Computed values

Within r²SCAN+U, lithium manganese phosphate (Cc) is found to have an average volume per atom of 12.6 A^3/atom. Measurements on LiMnPO4 (Pnma) find a volume of 10.81 Å³/atom (diffraction).